First-principles data

Au3Cu4Si (space group P4/mmm), at 9 GPa by r2SCAN (remark: doubtful) => lattice constant a 2.792 Å, lattice constant c 13.70 Å, shortest distance from Cu to its first shell of neighbours 2.446 Å, longest distance from Cu to its first shell of neighbours 2.890 Å
CsRbNaAs (space group P63mc), at 2 GPa by LDA (remark: doubtful) => hole mass (harmonic mean over directions) 2.884 m_e
NbMoRuCu (space group F-43m) by PET-OMat-S (machine-learned potential) => shear modulus (Hill average) 46.41 GPa, Young's modulus (Hill average) 129.2 GPa, elastic constant C11 215.2 GPa, elastic constant C12 189.6 GPa, elastic constant C44 101.5 GPa, Poisson's ratio (Hill average) 0.391
HgZn3S3Te (space group R3m) by PET-MAD-S 1.6 (machine-learned potential) => formation energy -0.7 eV per atom
Cu2SrSnSe4 (space group I-42m), at 2 GPa by TPSSh => volume 24 Å³ per atom
SnBr2 (space group Pnma), +1.5% uniaxial strain along [001] by r2SCAN+rVV10 => lattice constant a 8.483 Å, lattice constant b 4.185 Å, lattice constant c 10.61 Å, density 4.914 g/cm³, mean distance to the nearest neighbour 2.813 Å, shortest distance from Sn to its first shell of neighbours 2.780 Å [experimental value: SnBr2 (Pnma): a = 8.394, b = 4.237, c = 10.525 Å (X-ray powder diffraction, on the paper's own axes); unstrained SnBr2 (Pnma): density 4.92 g/cm³]
SiC (space group I-4) by PET-OMAD-S (machine-learned potential) => shear modulus (Hill average) 143.2 GPa, Young's modulus (Hill average) 343.9 GPa, elastic constant C11 343.2 GPa, elastic constant C12 100.5 GPa, elastic constant C13 119.6 GPa, elastic constant C33 360.8 GPa [experimental value: SiC (phase not stated): shear modulus 179 GPa (ceramic, 293 K, sintered), Young's modulus 420 GPa (fibre)]
MoNb2C (space group Cmcm) by LDA => density of states within about 0.2 eV of the Fermi level 0.699 states/eV per atom
In8As7Sb (space group R3) by SevenNet-0 (machine-learned potential) => volume 28 Å³ per atom
MoAl5 (space group P6322) by LDA (remark: doubtful: it includes the strain energy of another functional's geometry) => energy relative to the P321 structure -4.89 meV/atom
CH3Cl3Sn (space group Pnma) by r2SCAN+D3(BJ) => mean electron effective mass 0.74 electron masses
Fe6PtPd (space group Fm-3m) by PBEsol => lattice constant a 7.343 Å, density 10.68 g/cm³, mean distance to the nearest neighbour 2.596 Å